Simulation summary

orthorhombic perovskite KMnF₃ in Pnma by DFT-HSE06 -> magnitude of the largest Mn magnetic moment within atomic spheres 4.26 μB [observed: ordered moment 4.8 μB (for Mn, 10 K, neutron powder diffraction)]